[r2SCAN meta-GGA] FeZnCu₄Ge₂S₈ (Amm2, orthorhombic): D_calc = 4.37 g/cm^3, formation energy with respect to competing phases = 2 meV atom⁻¹, cohesive energy (E_coh) = 3.84 eV atom⁻¹
[r2SCAN+rVV10] ScRbSe₂ (C2/c, monoclinic): cell volume per atom = 33 Å^3/atom
[r2SCAN meta-GGA] Cu₂Ni₆Co₉Y₂ (P6₃/mmc, hexagonal): E_form = -0.1 eV atom⁻¹
[r2SCAN+rVV10] LuLiOS (P4/nmm, tetragonal): net magnetic moment μ = 0.0 μB/atom
[r2SCAN meta-GGA] Al₄Mo (Cm, monoclinic): cell volume per atom = 16 Å^3/atom
[r2SCAN meta-GGA] NiMn₂Ge₂ (Pnma, orthorhombic): calculated energy band gap = 0.0 eV
[r2SCAN+rVV10] ZnBa₂As₂ (Ibam, orthorhombic): G-modulus = 22 GPa, tensile modulus = 57 GPa
[HSE06 hybrid DFT] defect chalcopyrite Ga₂CdSe₄: calculated energy band gap = 2.4 eV [experiment: band gap 2.43 eV]
[DFT (PBE)] ilmenite-type NbNaO₃ (R-3, rhombohedral): cell volume per atom = 13 Å^3/atom [experiment: volume 12.83 Å³/atom (diffraction)]
[HSE06 hybrid DFT] MoKF₄ (C2/c, monoclinic): calculated energy band gap = 3.7 eV
[r2SCAN meta-GGA] WOsSi (Pnma): calculated energy band gap = 0.0 eV
[r2SCAN meta-GGA] NaPF₆ (Fm-3m, cubic): G-modulus = 11 GPa, tensile modulus = 29 GPa